Simulation summary

trigonal Tl4VSnF12 (P-3m1, No. 164); LDA; formation enthalpy -2.47 eV atom⁻¹
hexagonal AlBNP (P-6m2, No. 187), -2.4% biaxial strain in the (0001) plane; PBE+D3(BJ) (remark: doubtful); ⟨ε∞⟩ 11.64
rhombohedral ordered In0.2Ga0.8N (R3m, No. 160); PBEsol; volume 12.4 Å³/atom
monoclinic ordered Sc1.5Al1.5YN4 (Cm, No. 8), -1.6% biaxial strain in the (010) plane; r2SCAN; mh* (harmonic average over directions) 0.658 mₑ; strain-induced change in total energy 6.764 meV per atom; mean in-plane stress (negative in compression) -5.942 GPa
rhombohedral YGa2AlO6 (R3, No. 146); MACE-MPA-0+D3(BJ) (machine-learned potential); bulk modulus B0 171 GPa
trigonal WVN2 (P3m1, No. 156); WC; mean density of states in a window of roughly ±0.2 eV centred on EF 0.854 states/eV per atom; average Fermi velocity 1.927 10⁵ m/s
cubic LiIn3 (Pm-3m, No. 221); r2SCAN; mean density of states in a window of roughly ±0.2 eV centred on EF 0.385 states/eV per atom
trigonal CuBiTe2 (P3m1, No. 156); MS2; mean density of states in a window of roughly ±0.2 eV centred on EF 0.327 states/eV per atom
tetragonal AgIn2 (I4/mmm, No. 139), started as I4/mmm; PBE; formation enthalpy 0.01 eV atom⁻¹
titanium nitride, +0.75% biaxial strain in the (001) plane; optB88-vdW; lowest zone-center optical phonon frequency (negative if imaginary) 483.8 1/cm
Hf3ZrO8 (I-42m), -1% uniaxial strain along [001]; PBEsol; volume 10.8 Å³/atom
rutile CrO2 (P42/mnm), -2.4% biaxial strain in the (110) plane, other dimensions held; PBE; magnetic moment per atom 0.67 μB/atom [experimental value: unstrained CrO2 (P42/mnm): saturation moment per atom 0.677 μB]
ferroelectric sodium nitrite, -2.4% biaxial strain in the (100) plane; PBE0@PBE; calculated energy band gap 5.22 eV [experimental value: unstrained NaNO2 (Imm2): optical gap 3.22 eV (77 K, optical absorption onset)]
NaCrTeS4 (P2/m); PBE; volume 23.9 Å³/atom
rhombohedral ScBi2GaO6 (R-3, No. 148), on the lattice of ScBi2AlO6; HSE06; calculated lowest direct bandgap 3.828 eV
monoclinic ordered WSe0.25Te1.75 (Pm, No. 6), +3% biaxial strain in the (001) plane; PBE+D3(BJ); volume 24.8 Å³/atom